Calculated properties

Calculations on rock-salt KH with r²SCAN yield an enthalpy of formation of -0.29 eV atom⁻¹. Experiment gives KH (Fm-3m) a formation enthalpy of -0.2991 eV/atom (298 K).

Calculations on RbNbWO₆ (space group #19) (no spin) with r²SCAN yield an enthalpy of formation of -2.62 eV atom⁻¹.

With r²SCAN, we obtain for NaAsF₆ (space group #146) an enthalpy of formation of -2.52 eV atom⁻¹.

Calculations on CsHoS₂ (space group #194) with r²SCAN+rVV10 yield an enthalpy of formation of -2.18 eV atom⁻¹.

With r²SCAN, we obtain for Li₃Rh₂H₆ (space group #139) an enthalpy of formation of -0.38 eV atom⁻¹.

With optB86b-vdW, we obtain for hexagonal CdS an enthalpy of formation of -0.65 eV atom⁻¹. In the lab, it shows a formation enthalpy of -162 kJ/mol (α (hexagonal), 298 K).

With r²SCAN, we obtain for LiZn₂O(BO₃) (space group #7) an enthalpy of formation of -2.05 eV atom⁻¹.

With GGA-PBEsol, we obtain for CaMg₅Pd₂ (space group #38) an enthalpy of formation of -0.41 eV atom⁻¹.

Calculations on Li₂Al₅H (space group #166) with r²SCAN yield an enthalpy of formation of -0.11 eV atom⁻¹.

Calculations on FeO (space group #15) with r²SCAN+U yield an enthalpy of formation of -1.43 eV atom⁻¹. As measured, FeO (cubic, Fm-3m) has a formation enthalpy of -271 kJ/mol.

With r²SCAN, we obtain for Na₃AuHg₂Pb₂ (space group #12) an enthalpy of formation of -0.18 eV atom⁻¹.

Calculations on LiBeSb (space group #62) with r²SCAN+rVV10 yield an enthalpy of formation of -0.27 eV atom⁻¹.

Calculations on ZrO2SCl4 (space group P-1) with r²SCAN+rVV10 yield an enthalpy of formation of -1.75 eV atom⁻¹.

Calculations on SbOF (space group #62) with r²SCAN yield an enthalpy of formation of -1.89 eV atom⁻¹.

With r²SCAN+rVV10, we obtain for CaLaFe₄B₄ (space group #123) an enthalpy of formation of -0.20 eV atom⁻¹.

With r²SCAN, we obtain for OsAl (space group #221) an enthalpy of formation of -0.44 eV atom⁻¹. Measurements on it find a formation enthalpy of -77 kJ/mol (powder, direct synthesis calorimetry).